Simulation summary

ZrMo$_3$Fe$_3$Sn$_6$ (Cmm2, orthorhombic) by PET-OMat-S (machine-learned potential) => lowest Γ-point phonon frequency excluding acoustic modes (imaginary reported as negative) 54.16 1/cm
ordered PbS$_{0.5}$Se$_{0.5}$ (Fd$\bar{3}$m, cubic) by WC (remark: doubtful: it includes the strain energy of another functional's geometry) => E$_f$ -0.54 eV atom⁻¹
LaAlO$_3$ (lanthanum aluminate) (I4/mcm, tetragonal), under biaxial strain of +1% in the (001) plane by PBE => a-axis lattice constant 5.441 Å, unit-cell parameter c 7.614 Å, ρ 6.302 g/cm3, nearest-neighbor distance averaged over all atoms 2.044 Å, minimum first-shell distance around Al 1.903 Å, maximum first-shell Al–neighbour separation r$_{max}$ 1.940 Å [experiment: unstrained LaAlO3 (pseudocubic perovskite, R-3c): density = 6.51 g/cm³ (single crystal, 298 K)]
VSeTe, nanosheet, uniaxial strain ε$_{yy}$ = +3%, y in-plane and ⊥ shortest lattice vector by PBEsol => DOS within ~0.2 eV of E$_F$ 0.395 states/eV per atom, spin polarization near E$_F$ -20.37 %, maximum site-projected spin moment 0.798 μ_B, strain energy E$_s$ 6.276 meV/atom, uniaxial stress as force per unit width (positive for tension) 2.011 N/m
Ti$_3$W$_3$Ru$_7$ (R3m, rhombohedral), +2.4% (0001) biaxial strain, out-of-plane dimension fixed by PBEsol => DOS within ~0.4 eV of E$_F$ 1.252 states/eV per atom, strain energy E$_s$ 28.69 meV/atom, average in-plane stress (σ$_{xx}$ + σ$_{yy}$)/2 (tensile > 0) 12.62 GPa
Sn$_4$Ge$_3$Si$_5$ (Cm, monoclinic), under biaxial strain of +1% in the (100) plane by GFN1-xTB (tight binding) => V/N 27.1 Å³/atom
CrFeCo$_6$Si$_8$ (R3, rhombohedral) by PBEsol => maximum site-projected spin moment 0.483 μ_B
MoReS2Se2 (P-6m2), -1% biaxial strain in the (0001) plane by PBE+D3(BJ) => DOS within ~0.2 eV of E$_F$ 0.339 states/eV per atom, strain energy E$_s$ 2.051 meV/atom, average in-plane stress (σ$_{xx}$ + σ$_{yy}$)/2 (tensile > 0) -1.958 GPa
Ti$_4$CN$_3$ (R$\bar{3}$m, rhombohedral), under biaxial strain of -0.75% in the (0001) plane by PBEsol => V/N 9.4 Å³/atom
CsTiBr$_3$ (P6$_3$/mmc, hexagonal) by PBE => V/N 33.2 Å³/atom [experiment: volume = 32.27 Å³/atom (diffraction)]
SbGaNAs (Pmm2, orthorhombic) by PBE+D3(BJ) => V/N 19.3 Å³/atom
rock-salt LaS (Fm-3m) by PBE => bulk modulus K 81 GPa [experiment: bulk modulus = 83 GPa (fcc)]
Si$_6$Ge$_5$Sn (P3m1, trigonal), +2% uniaxial deformation along [0001] by PBEsol => average Poisson strain -0.398 %
ordered CsTlBr$_{0.5}$Cl$_{2.5}$ (I4mm, tetragonal) by HSE06@PBE => calculated lowest direct band-gap energy E$_{dir}$ 2.024 eV
cubic SrTiO3 (Pm-3m), +1% uniaxial strain along [111] by HSE06 => calculated lowest direct band-gap energy E$_{dir}$ 3.726 eV [experiment: unstrained SrTiO3 (perovskite, Pm-3m): smallest direct gap = 3.75 eV (ellipsometry)]
WTaC$_2$ (P4/mmm, tetragonal) by MACE-MPA-0 (machine-learned potential) => bulk modulus K 396 GPa
Cu$_2$NF (P$\bar{4}$m2, tetragonal), +3.6% uniaxial deformation along [110] by SevenNet-0 (machine-learned potential) => strain energy E$_s$ -0.151 meV/atom, σ (uniaxial, tension positive) -0.121 GPa
Ti$_3$Al (trititanium aluminide) (P6$_3$/mmc, hexagonal), +0.5% uniaxial deformation along [0001] by WC => V/N 16.2 Å³/atom [experiment: unstrained Ti3Al (P63/mmc): volume = 16.72 Å³/atom (300 K, diffraction)]
AuGaSe$_2$ (P3m1, trigonal) by PBE+D3(BJ) => ρ 7.599 g/cm3, nearest-neighbor distance averaged over all atoms 2.608 Å, a-axis lattice constant 4.062 Å, unit-cell parameter c 6.495 Å, average Ga-site bond length (7 nearest neighbors) 2.708 Å
ordered CoGe$_{0.5}$Si$_{0.5}$ (P4/mmm, tetragonal) by PBE => DOS within ~0.2 eV of E$_F$ 0.533 states/eV per atom, avg. Fermi velocity v$_F$ 3.735 10⁵ m/s, spin polarization near E$_F$ -18.08 %, maximum site-projected spin moment 0.514 μ_B
PbHgSeTe (P3m1, trigonal) by r2SCAN => elastic constant C$_{11}$ 42.98 GPa, elastic constant C$_{12}$ 28.69 GPa, elastic constant C$_{13}$ 29.33 GPa, elastic constant C$_{33}$ 40.64 GPa, elastic constant C$_{44}$ -12.70 GPa
Al$_2$B$_2$N$_3$As (Cm, monoclinic) by LDA => DOS within ~0.2 eV of E$_F$ 0.127 states/eV per atom
In$_2$GaTe$_4$ (P3m1, trigonal) by PBE+D3(BJ) => ρ 5.813 g/cm3, nearest-neighbor distance averaged over all atoms 2.781 Å, a-axis lattice constant 4.321 Å, unit-cell parameter c 14.31 Å, average distance from the Te site to its first coordination shell 2.838 Å
Au$_2$Ni$_3$Sn$_2$ (Cm, monoclinic) by PET-OMat-S (machine-learned potential) => E$_f$ -0.10 eV atom⁻¹
ordered AlAs$_{0.75}$Sb$_{0.25}$ (Cm, monoclinic), under biaxial strain of +3% in the (010) plane by PBEsol => a-axis lattice constant 14.01 Å, unit-cell parameter b 4.035 Å, unit-cell parameter c 7.321 Å, ρ 3.703 g/cm3, nearest-neighbor distance averaged over all atoms 2.517 Å, minimum first-shell distance around As 2.487 Å
Sb$_2$SeTe$_2$, nanosheet by HSE06 => calculated energy gap 1.21 eV
ZrMn$_2$ Laves phase, +1.5% uniaxial deformation along [11$\bar{2}$0] by PBE => DOS within ~0.4 eV of E$_F$ 1.248 states/eV per atom, spin polarization near E$_F$ 13.23 %, maximum site-projected spin moment 0.921 μ_B
ordered SnS$_{1.4}$Se$_{0.6}$ (P3m1, trigonal) by PBE0@PBE => calculated lowest direct band-gap energy E$_{dir}$ 2.197 eV
LuAlZr$_2$O$_7$ (Imma, orthorhombic) by r2SCAN0 => calculated lowest direct band-gap energy E$_{dir}$ 3.657 eV
chalcopyrite MgSiP2 (I-42d), -0.8% uniaxial strain along [001] by PBEsol => m$_e$* 0.34 m0
Th$_2$BiN$_2$ (I4/mmm, tetragonal), external pressure of 2 GPa by PBEsol => V/N 22.0 Å³/atom [experiment: Th2BiN2 (I4/mmm) at ambient pressure: volume = 22.62 Å³/atom (diffraction)]
TaNb$_3$CP$_3$ (R3m, rhombohedral) by PBEsol (remark: doubtful: it includes the strain energy of another functional's geometry) => E$_f$ -0.67 eV atom⁻¹